## Ag6ZnSn2(110) surface [Immm, no. 71], 8.5 Å thin film
HSE06 results
remark: doubtful
density of states within about 0.2 eV of the Fermi level: 0.274 states/eV per atom

## Y6Co2Zn [Immm, no. 71], Hf atom occupying an Y lattice site (13-fold site), substitution level 1/24
r2SCAN results
lattice constant a: 9.297 Å
lattice constant b: 9.545 Å
lattice constant c: 9.766 Å
mean distance from the doped site to its nearest neighbour: 2.453 Å
change in volume per atom: -1.115 %

## RbO4Br(100) surface [Pnma, no. 62], 4.7 Å thin film
MACE-MPA-0 (machine-learned potential) results
surface energy: 0.18 J/m²

## HfTiV2Ge2 [I4mm, no. 107], Mg atom occupying a Ti lattice site, substitution level 1/5
SG4 results
density of states within about 0.4 eV of the Fermi level: 0.618 states/eV per atom

## Tl2HfSe3 [P2_1/m, no. 11]
PET-MAD-S 1.6 (machine-learned potential) results
volume: 28.6 Å³ per atom
observed: volume = 27.78 Å³/atom (296 K, diffraction)

## Ag4In4Se3S5 [P1, no. 1]
MACE-MPA-0 (machine-learned potential) results
transverse speed of sound in a polycrystal: 1.617 km/s
elastic Debye temperature: 181.3 K

## Y5Se5S2 [C2/m, no. 12], P atom occupying a S lattice site, substitution level 1/6
r2SCAN results
substitution energy: 1.58 eV

## RuPtAl4(11-20) surface [R-3m, no. 166], 4.1 Å thin film
PET-OMAD-S (machine-learned potential) results
surface energy: 1.40 J/m²

## Co2Pt3Ni [P-3, no. 147], neutral Ni-site vacancy, periodic cell with 36 atoms
HSEsol results
remark: doubtful: the cells may be in different spin or electronic states, so their differences needn't come from the stated change
density of states within about 0.4 eV of the Fermi level: 0.337 states/eV per atom
spin polarisation near the Fermi level: -14.45 %
net spin moment of the cell: 36.7 μB
largest spin moment on one atom: 2.381 μB

## Bi2OS2 [Cmme]
Hartree-Fock results
theoretical widest gap near the Fermi level: 6.226 eV
theoretical gap between filled and empty levels: 6.226 eV
observed: Bi2OS2 (P4/nmm): optical gap = 0.99 eV (from a Tauc plot that assumes a direct transition, at an unstated temperature, by diffuse reflectance, on a powder)

## ZrMoGe(100) surface [Pnma, no. 62], 14.0 Å thin film
HSE06 results
theoretical band gap: 0.00 eV

## RhCo3Ni2Al6 [C2/m], (001) surface, 12.2 Å film
HSE06 results
density of states within about 0.2 eV of the Fermi level: 0.216 states/eV per atom
spin polarisation near the Fermi level: 9.39 %
largest spin moment on one atom: 1.619 μB

## Hg2Be3Se3Te2 [Cm]
r2SCAN results
volume: 23.7 Å³ per atom

## Au5In [P2/m, no. 10]
SevenNet-0 (machine-learned potential) results
bulk modulus: 121 GPa

## VPd3 [Pm-3m]
LDA results
density of states within about 0.2 eV of the Fermi level: 1.197 states/eV per atom
mean Fermi velocity: 2.106 10⁵ m/s
spin polarisation near the Fermi level: 89.24 %
largest spin moment on one atom: 1.295 μB

## Sn3Ge3Si [Cm], neutral Sn vacancy (site 4 of 6), 42-atom cell, from the pure elements
r2SCAN results
formation energy: 1.64 eV

## Pb3GeSe4 [Pm, no. 6]
HSE06 results
remark: doubtful: it includes the strain energy of another functional's geometry
energy of mixing from GeSe and PbSe in the R-3m structure: 17.18 meV/atom

## HgZnSTe [Cm]
Stillinger-Weber (force field) results
volume: 26.3 Å³ per atom

## Bi2Al4O9 [Pbam], Ge substituting for O (site 3 of 4), 1 in 18
HSE06 results
remark: doubtful: it includes the strain energy of another functional's geometry
substitution energy: 9.63 eV

## ZrTiSe4 [P2/m, no. 10], Sc atom occupying a Ti lattice site, substitution level 1/4
r2SCAN+D3(BJ) results
density of states within about 0.4 eV of the Fermi level: 0.200 states/eV per atom

## CsLiCdTe2 [I-4m2, no. 119], Rb atom occupying a Cs lattice site, substitution level 1/9
HSE06 results
theoretical widest gap near the Fermi level: 2.369 eV
theoretical gap between filled and empty levels: 2.369 eV

## LiFePO4 [Cmcm], Ga substituting for Fe, 1 in 4
HSE06 results
remark: doubtful
theoretical widest gap near the Fermi level: 1.003 eV

## MgY2SiO6 [R-3, no. 148], neutral Mg on the Y site, periodic cell with 40 atoms
r2SCAN results
mean outward shift of the defect site's first shell of neighbours: -0.166 Å
largest shift of a host atom: 0.176 Å

## KCaBrI2(100) surface [P2_1/m, no. 11], 17.5 Å thin film
PET-MAD-S 1.6 (machine-learned potential) results
surface energy: 0.18 J/m²

## ScAlTa2O8 [P1, no. 1]
r2SCAN results
volume: 10.5 Å³ per atom

## Pt2Ag3 [I4/mmm, no. 139]
PBEsol results
density of states within about 0.2 eV of the Fermi level: 0.497 states/eV per atom
shear modulus (Hill average): 46.58 GPa
Young's modulus (Hill average): 128.3 GPa
elastic constant C11: 281.1 GPa
elastic constant C12: 109.5 GPa
elastic constant C13: 147.8 GPa

## MgCd2HgTe4 [P3m1], (11-20) surface, 6.9 Å film
HSE06 results
theoretical band gap: 2.43 eV

## Sc3Te4 [P-1, no. 2], Se atom occupying a Te lattice site (4-fold site), substitution level 1/20
r2SCAN results
density of states within about 0.4 eV of the Fermi level: 0.463 states/eV per atom

## Fr2Ni3S4(110) surface [Fmmm, no. 69], 7.6 Å thin film
PBEsol results
largest spin moment on one atom: 0.459 μB

## NbRhSb(110) surface [F-43m, no. 216], 10.9 Å thin film
HSE06 results
density of states within about 0.2 eV of the Fermi level: 0.275 states/eV per atom
spin polarisation near the Fermi level: 84.78 %
largest spin moment on one atom: 0.573 μB

## Ga7PAs2Sb4 [Imm2, no. 44], neutral P on the As site (site 1 of 2), pure-element reservoirs, 28-atom supercell
PBEsol results
formation energy: -0.02 eV

## CuIn2Sn2 [C2/c, no. 15]
PBEsol results
density of states within about 0.2 eV of the Fermi level: 0.400 states/eV per atom